Calculated properties

strontium nitride iodide (space group R-3m) by PBEsol → lattice parameter a 3.958 Å, c 23.03 Å, ρ 5.040 g/cm^3, mean nearest-neighbour (NN) spacing 2.828 Å, shortest interatomic distance 2.634 Å [measured: a = 4.01 Å (powder diffraction)]
Cd2 Hg2 Se3 Te1 (space group Pm) by PBEsol → lattice parameter a 7.171 Å, b-axis length 4.389 Å, c 7.597 Å